Crystal, Symmetry, Case, Method, Remark, Conduction band minimum below the vacuum level [eV], experiment
NaCl-type strontium telluride(1 1 0) surface, -, 11.7 Å thick, PW91, -, 2.66, SrTe (Fm-3m): electron affinity 2.4 eV (temperature dependence of conductivity and thermionic emission)
FeTeS, Pmn21, "(100) surface, 9.0 Å film", revTPSS, doubtful, 4.78, -